compound & symmetry & theory & remark & elastic Debye temperature θ_D [K] & experimental value \\
\hline
Sr4ICl7 & Pm & DFT (LDA) & - & 233.5 & - \\
hexagonal diamond Si & - & DFT (PBE) & - & 626.6 & Si (diamond, Fd-3m): Debye temperature 650 K \\
BaLi2Se2 & I4/mmm & DFT (LDA) & - & 286.9 & - \\
In2GaSbAs2 & No. 44 & DFT (PBEsol) & doubtful & 241.1 & - \\
BaCaHf2O6 & Pmm2 & DFT (PBE) & - & 438.4 & - \\
SnSiO4 & C2221 & SevenNet-l3i5+D3(BJ) (machine-learned potential) & - & 261.5 & - \\
monoclinic ZrO2 & No. 14 & DFT (PBEsol) & - & 577.0 & - \\
ordered ZnSe0.5Te0.5 & No. 156 & DFT (PBE) & - & 235.2 & - \\
LiInS2 & P3m1 & DFT (PBEsol) & - & 241.7 & - \\
ScAlO3 & No. 221 & MACE-MPA-0 (machine-learned potential) & - & 853.4 & - \\
bcc Fe & No. 229 & DFT (r2SCAN) & - & 426.1 & Debye temperature 470 K (compiled low-temperature limit) \\
Mg2Cd2Se3Te & No. 8 & DFT (PBE) & - & 196.9 & - \\